We ran SevenNet-0 (machine-learned potential) on rhombohedral Be2Cd3Se3Te2 (space group R3m, rhombohedral) (at 4 gigapascals) and found that its mean atomic volume is 21 Å³/atom.
When tetragonal HfGeN2O (space group I4mm, tetragonal) is calculated with SevenNet-0+D3(BJ) (machine-learned potential), the mean atomic volume is 15 Å³/atom.
As measured, InN (P63mc) has a volume of 15.39 Å³/atom (diffraction). We ran WC on wurtzite InN (space group P63mc) and found that its mean atomic volume is 15 Å³/atom.
We ran DFT-LDA on monoclinic TiSi2O6 (space group C2, monoclinic) (+2.4% [010] uniaxial strain) and found that its mean atomic volume is 14 Å³/atom.
We ran SevenNet-0+D3(BJ) (machine-learned potential) on rhombohedral Zn3CdO4 (space group R-3m, rhombohedral) (-2% biaxial strain parallel to (0001)) and found that its mean atomic volume is 11 Å³/atom.
We ran MACE-MPA-0 (machine-learned potential) on epsilon1-Cu3Ge (+0.8% [010] uniaxial strain) and found that its mean atomic volume is 13 Å³/atom.
We ran DFT (PBEsol) on rhombohedral SnMnTl4F12 (space group R-3m, rhombohedral) (at 8 gigapascals) and found that its mean atomic volume is 14 Å³/atom.
We ran PET-OMAD-S (machine-learned potential) on orthorhombic GaCu2AgS4 (space group Pmn21, orthorhombic) and found that its mean atomic volume is 19 Å³/atom.
We ran MACE-MPA-0 (machine-learned potential) on cubic GaMnPdHf (space group F-43m, cubic) and found that its mean atomic volume is 16 Å³/atom.
When cubic RuHfK2O6 (space group Fm-3m, cubic) is calculated with r2SCAN-L, the mean atomic volume is 13 Å³/atom.
We ran DFT (r2SCAN) on cubic Al2Ho (space group Fd-3m, cubic) (remark: not the ground state) and found that its mean atomic volume is 20 Å³/atom.
When orthorhombic Co5Fe3 (space group Pmmm, orthorhombic) is calculated with MACE-MPA-0 (machine-learned potential), the mean atomic volume is 12 Å³/atom.
We ran PET-OMat-S+D3(BJ) (machine-learned potential) on monoclinic InHg2CuS4 (space group Cm, monoclinic) (-1.2% biaxial strain parallel to (100)) and found that its mean atomic volume is 23 Å³/atom.
We ran hybrid DFT (HSE06) on monoclinic NiIrMo (space group P21/m, monoclinic) and found that its mean atomic volume is 13 Å³/atom.
When Cd6LaSc (space group P4/mmm) (-0.8% biaxial strain in the (001) plane) is calculated with DFT (PBEsol), the mean atomic volume is 22 Å³/atom.
When cubic Bi2Na6SC4O16 (space group Fd-3, cubic) is calculated with MACE-MPA-0 (machine-learned potential), the mean atomic volume is 13 Å³/atom.